First-principles data

formula	symmetry	case	experiment	functional	calculated energy band gap [eV]
PbSnGe2	Pmc21	+1.6% equibiaxial strain in (001), other strain components zero	-	HSE	0.00
Zn3SSeTe	Cm	shear strain of +2.25% between the [001] and [010] directions	-	HSE	2.12
IrTaGe	F-43m	under biaxial strain of +2.4% in the (110) plane	unstrained IrTaGe (cubic half-Heusler (LiAlSi-type), F-43m): band gap 1.64 eV (ceramic, 300 K, UV-vis diffuse reflectance)	HSE	1.53
NbAlBa2O6	Fm-3m	same cell size and shape as Ba2AlBiO6	-	HSE	4.50
MgCu4In	F-43m	on the lattice of YCu4In	-	revTPSS	0.00
ZnTlF3	Pm-3m	-	-	DD-RSH-CAM	6.42
GaPt2Zn	I4/mmm	-	-	HSE	0.00
GeSi2	Imma	2 GPa	-	GFN1-xTB (tight binding)	0.29
LuTi2Ga4	I4/mmm	+1.2% uniaxial strain along [001]	-	HSE	0.00
chalcopyrite CdSiAs2	-	-	band gap 1.6 eV	GGA-PBEsol	0.56
NiPdIn2	P4/mmm	-	-	GGA-PBEsol	0.00
W2NbCN2	Cm	-	-	HSE	0.00